Task: estimate the HSE06 result for VSrO2H in P4/mmm.
Answer: lattice parameter a 3.935 Å, c 3.666 Å, crystal density 5.018 g/cm^3 and avg. NN distance rNN 2.058 Å
Experiment gives it a = 3.929, c = 3.657 Å.